{"compound": "LaSi", "space_group": "Cmcm, no. 63", "method": "r2SCAN+D3(BJ)", "V/N [Å³/atom]": 25.3, "experiment": "LaSi (Pnma): volume = 25.16 Å³/atom (diffraction)"}
{"compound": "Sn2S3Te", "space_group": "P1", "system": "As substituting for Te (site 1 of 2), 1 in 4", "method": "HISS", "electronic density of states near the Fermi level (within about 0.4 eV) [states/eV per atom]": 0.079}
{"compound": "Ba2Sr3Au2O8", "space_group": "Fmm2", "method": "HSE06 hybrid DFT", "formation energy [eV atom⁻¹]": -1.99}
{"compound": "C2HfZr3", "space_group": "P-3m1, no. 164", "method": "r2SCAN meta-GGA", "lattice constant a [Å]": 6.630, "lattice parameter c [Å]": 5.413}